Computed values

With DFT-PBEsol, we obtain for monoclinic InP<sub>3</sub>N<sub>4</sub> (space group Cm) a volume of 13.4 Å³ per atom. Calculations on Hf2Co3Fe (space group R-3m) with SevenNet-l3i5 (machine-learned potential) (remark: without LO-TO splitting) yield a top optical phonon of 282 cm⁻¹. With DFT-PBEsol, we obtain for tetragonal Ti<sub>2</sub>FePd<sub>9</sub> (space group P4/mmm) (sheared by +3% between the [001] and [100] axes) a density of states within about 0.4 eV of the Fermi level of 0.624 states/eV per atom, a spin polarisation near the Fermi level of -26.61 %, a largest spin moment on one atom of 3.418 μB, an energy relative to the unstrained cell of 5.016 meV/atom and a shear stress of 3.727 GPa. Calculations on NpSb (space group P4/mmm) with PET-OMat-S (machine-learned potential) yield a shear modulus (Hill average) of 23.24 GPa, a Young's modulus (Hill average) of 62.32 GPa, an elastic constant C11 of 88.56 GPa, an elastic constant C12 of 47.61 GPa, an elastic constant C13 of 56.88 GPa and an elastic constant C33 of 89.81 GPa. Calculations on tetragonal Hf<sub>2</sub>FeIr (space group P4/mmm) with PBEsol+DMFT yield a largest lasting moment of a d shell in the paramagnet of 0.804 μB, a largest instantaneous moment of a d shell of 1.820 μB and a mass enhancement of the quasiparticles of 2.003. Calculations on tetragonal Fe<sub>2</sub>Ni<sub>3</sub>Cu (space group P4/mmm) (+1.5% equibiaxial strain in (110)) with SevenNet-0 (machine-learned potential) yield an energy relative to the unstrained cell of 1.814 meV/atom and a mean in-plane stress, positive in tension of 1.616 GPa. With RPA@PBEsol, we obtain for tetragonal trizinc dinitride (Zn<sub>3</sub>N<sub>2</sub>) (space group I4/mmm) (remark: doubtful: it includes the strain energy of another functional's geometry) an energy of formation of 0.24 eV per atom. Measurements on Zn3N2 (cubic D5_3 type, Ia-3) find a formation enthalpy of -22.2 kJ/mol (298 K). With MACE-MPA-0 (machine-learned potential), we obtain for CeCu2BiO2Se2 (space group P4mm) a bulk modulus of 65 GPa. With MACE-MPA-0 (machine-learned potential), we obtain for monoclinic CaBiTe<sub>2</sub>Br (space group C2/m) a lowest optical phonon at the zone centre (negative if imaginary) of 18.95 cm⁻¹. With DFT-r2SCAN, we obtain for cubic MnCo<sub>2</sub>In (space group Fm-3m) an energy of formation of 0.00 eV per atom. Calculations on Cd5HgS5Te (space group P3m1) with DFT-HSE06 yield a calculated smallest direct gap of 0.535 eV and a hole mass (harmonic mean over directions) of 0.341 m_e. With SevenNet-0 (machine-learned potential), we obtain for tetragonal Li<sub>3</sub>UO<sub>4</sub> (space group I4/mmm) a volume of 10.8 Å³ per atom. With DFT-r2SCAN, we obtain for tetragonal La<sub>2</sub>Pd<sub>3</sub>CuIn<sub>4</sub> (space group P-4m2) a density of 8.191 g/cm³, a mean distance to the nearest neighbour of 2.798 Å, a lattice constant a of 4.641 Å, a lattice constant c of 10.54 Å and a mean distance from the In site to its first shell of neighbours of 2.668 Å. With rVV10, we obtain for triclinic C<sub>5</sub>H<sub>4</sub>N<sub>2</sub>O<sub>3</sub>S<sub>2</sub> (space group P-1) a volume of 10.9 Å³ per atom. In the lab, C5H4N2O3S2 (P-1) shows a volume of 11.38 Å³/atom (293 K, diffraction). With DFT-HSE06, we obtain for rhombohedral CaIn<sub>2</sub>CdCl<sub>6</sub> (space group R3) a calculated band gap of 4.42 eV. Calculations on cubic Ag<sub>4</sub>SbBi (space group F-43m) with DFT-PBEsol yield a bulk modulus of 93 GPa.